First-principles data

Compound	Symmetry	System	Theory	Remark	Result	experimental value
tetragonal Lu4Si3GeS4	I-42m	-	r²SCAN+SOC	-	calculated bandgap 0.00 eV	-
orthorhombic SrPdH4	Immm	-	r²SCAN+rVV10	-	atomic volume 12.1 A^3/atom	-
orthorhombic WAl	Pmma	-	r²SCAN+D3(BJ)	-	atomic volume 15.1 A^3/atom	-
rhombohedral calcium sulfide (CaS)	R3m	-	r2SCAN	-	lowest optical-branch frequency at the BZ center (negative for an imaginary mode) 145.6 cm^-1; directionally averaged lattice thermal conductivity κL at 300 K 10.43 W/(m K); κ_lat ⊥ c at 300 K 10.99 W/(m K); κL along the c axis at 300 K 9.304 W/(m K); mean κ_lat of the monoisotopic crystal at T = 300 K 10.86 W/(m K)	-
tetragonal CaSn2S3	I4/mmm	-	r2SCAN	-	effective mass of electrons 0.16 m_e	-
orthorhombic Zr3In	Pmmm	-	HSE06	doubtful	⟨vF⟩ 3.315 10⁵ m/s	-
Ga2AlAs3	P31m	-	r2SCAN	-	hole effective mass (harmonic mean over directions) 0.198 m_e	-
tetragonal Sc2PtAg	P4/mmm	-	OFR2	-	atomic volume 18.4 A^3/atom	-
monoclinic BaTaNbO6	Cm	+1.5% [001] uniaxial strain, lateral dimensions fixed	TASK	-	calculated bandgap 4.56 eV	-
rhombohedral In3AlP4	R3m	-	PET-MAD-S 1.6 (machine-learned potential)	-	lowest optical-branch frequency at the BZ center (negative for an imaginary mode) 46.15 cm^-1	-
tetragonal GdSnAl3	I4mm	constrained to the GdGaAl3 lattice	PBEsol	-	avg. NN distance rNN 2.630 Å; mean bond length between the Sn site and its 5 nearest neighbours 2.650 Å	-
ilmenite-type lithium niobate	-	(11-20) biaxial strain, ε = -1%	HSE06	-	calculated bandgap 5.55 eV	unstrained LiNbO3 (ferroelectric, congruent, R3c): optical gap 3.94 eV (UV-VIS absorption)
CsNa2CeCl6	R3	-	PBEsol	-	atomic volume 30.1 A^3/atom	-
monoclinic ZrSe2I2	C2/m	-	vdW-DF2	-	atomic volume 36.3 A^3/atom	-
Fr4Ag3AuS4	C2/m	-	r2SCAN	-	average distance between Ag and its 2 nearest neighbours 2.365 Å; average distance between Au and its 2 nearest neighbours 2.328 Å	-
trigonal tin sesquiselenide (Sn2Se3)	P-3m1	-	rVV10	-	E_f -0.37 eV/atom	-